Ga3AlSe6 (R3)
functional: PBEsol
B0: 75 GPa

Pb₃Sn₃C₄Ge₂ (P3m1, #156)
functional: LDA
remark: doubtful: it includes the strain energy of another functional's geometry
heat of formation: 0.98 eV per atom

Mn₂ZnTe₄ (Fd3̄m, #227), -0.75% biaxial strain in the (111) plane
functional: CHGNet 0.3.0 (machine-learned potential)
V/N: 27.7 Å³ per atom

Cd8SnSiGe2 (I4/mmm)
functional: optB88-vdW
remark: doubtful: it includes the strain energy of another functional's geometry
heat of formation: 0.17 eV per atom

Ga₂SeS (P6₃mc, #186), +1.5% biaxial strain in the (0001) plane
functional: revPBE+D3
direction-averaged hole mass mh (harmonic mean): 0.291 mₑ
strain energy Es: 3.533 meV/atom
average in-plane stress (σxx + σyy)/2 (tensile > 0): 1.664 GPa

SnSi₂ (Imm2, #44), on the lattice of GeSi2
functional: PET-MAD-S 1.6 (machine-learned potential)
remark: without LO-TO splitting
ω_max(Γ): 575 cm-1

Pb5C3Ge2 (P3m1)
functional: PBEsol
density of states within about 0.2 eV of the Fermi energy: 0.278 states/eV per atom

B1 ScS, +1% biaxial strain in the (001) plane
functional: MACE-MPA-0 (machine-learned potential)
V/N: 17.9 Å³ per atom
lab value: unstrained ScS (Fm-3m): volume = 17.23 Å³/atom (diffraction)

CoNi3Si8 (P4/mmm), +1.12% shear strain between [110] and [001]
functional: LDA
calculated electronic band gap: 0.00 eV

CrBiO₃ (P4mm, #99)
functional: PBE
remark: not the ground state
V/N: 12.4 Å³ per atom
lab value: CrBiO3 (C2/c): volume = 11.78 Å³/atom (7 K, diffraction)

W₄S₅Se₃ (Cm, #8), Cm order with 50% unlike pairs
functional: HSE06@PBE
calculated minimum direct band gap: 1.875 eV

Zn₃CdO₄, sheet
functional: RPBE
direction-averaged hole mass mh (harmonic mean): 1.820 mₑ

NbP (P6₃/mmc, #194), started as wurtzite
functional: PW91
V/N: 19.6 Å³ per atom

SnSi₃Ge₄ (Cm, #8), +0.75% biaxial strain in the (100) plane
functional: PET-OMat-S (machine-learned potential)
strain energy Es: 1.194 meV/atom
average in-plane stress (σxx + σyy)/2 (tensile > 0): 1.081 GPa

MoSi2-type Au₂Al
functional: CHGNet 0.3.0 (machine-learned potential)
lowest optical phonon frequency at Γ (imaginary shown as negative): 38.67 cm-1

CoF₂ (P4₂/mnm, #136)
functional: RPBE
remark: not the ground state; without LO-TO splitting
ω_max(Γ): 436 cm-1

TiS (P-6m2), -2% uniaxial strain along [0001]
functional: PBE
average electron speed at the Fermi level: 2.228 10⁵ m/s
strain energy Es: 5.814 meV/atom
σ_uniaxial (tensile > 0): -5.700 GPa

Al₂InScO₆ (P3̄m1, #164), at 3 GPa
functional: LDA
direction-averaged hole mass mh (harmonic mean): 1.558 mₑ

Ta3TiB4 (Pm-3m), on the lattice of Ta3TiC4
functional: rSCAN
density of states within about 0.2 eV of the Fermi energy: 0.192 states/eV per atom

Ru2PtNi (Cmmm)
functional: LDA
remark: doubtful: it includes the strain energy of another functional's geometry
heat of formation: 0.20 eV per atom

HfPbO₂S (P4/mmm, #123)
functional: PBEsol
remark: doubtful
direction-averaged hole mass mh (harmonic mean): 0.277 mₑ

Ti₂SrBaO₆ (P4/mmm, #123)
functional: revPBE
remark: doubtful: it includes the strain energy of another functional's geometry
heat of formation: -3.05 eV per atom

GaN, +1.5% biaxial strain in the (0001) plane
functional: GW (G0W0@PBE)
calculated electronic band gap: 2.31 eV
lab value: unstrained GaN (wurtzite, P63mc): band gap = 3.4 eV (optical)

WC-type NbN (P-6m2), +2% biaxial strain in the (0001) plane
functional: optB88-vdW
calculated electronic band gap: 0.00 eV
lab value: unstrained NbN (δ, cubic, Fm-3m): band gap = 0 eV (a metal, no gap)

Al₂GaP₃ (P3m1, #156)
functional: GW (G0W0@PBE)
calculated minimum direct band gap: 3.045 eV

Cu₃AsSe₄ (I4̄2m, #121), at 6 GPa
functional: LDA
ΔV/V0: -6.284 %

MgSiAs2 (Pna21)
functional: PBEsol
direction-averaged hole mass mh (harmonic mean): 0.285 mₑ

TaTi₂Hf₂N₅ (R3m, #160)
functional: PBE
heat of formation: -1.56 eV per atom

Zn₅Hg₃O₈ (Pm, #6)
functional: PBE
heat of formation: -0.91 eV per atom

Ga₆AsSb₅ (Cm, #8), on the lattice of In6AsSb5
functional: rSCAN
calculated electronic band gap: 0.00 eV

MoAsF (R3m, #160)
functional: HSE06
calculated electronic band gap: 1.87 eV

Zn₄MgO₅ (Cm, #8)
functional: PET-OMAD-S (machine-learned potential)
V/N: 11.8 Å³ per atom